At the MACE-MPA-0 (machine-learned potential) level, ordered In0.5Ga0.5Sb0.375As0.625 [P3m1, #156] (remark: without LO-TO splitting) shows a highest optical phonon frequency at Γ of 232 1/cm.
According to GGA-PBEsol, RhAl [R-3m] (on the lattice of CoAl) has an elastic constant C13 of 263.9 GPa, an elastic constant C33 of 595.6 GPa and an elastic constant C44 of 102.9 GPa.
At the PET-MAD-S 1.6 (machine-learned potential) level, monoclinic ZrO2 shows a cell volume per atom of 11.8 Å^3/atom. Measurements on it find a volume of 11.88 Å³/atom (diffraction).
According to PET-OMat-S (machine-learned potential), YSc2InN4 [P1, #1] (remark: without LO-TO splitting) has a highest optical phonon frequency at Γ of 586 1/cm.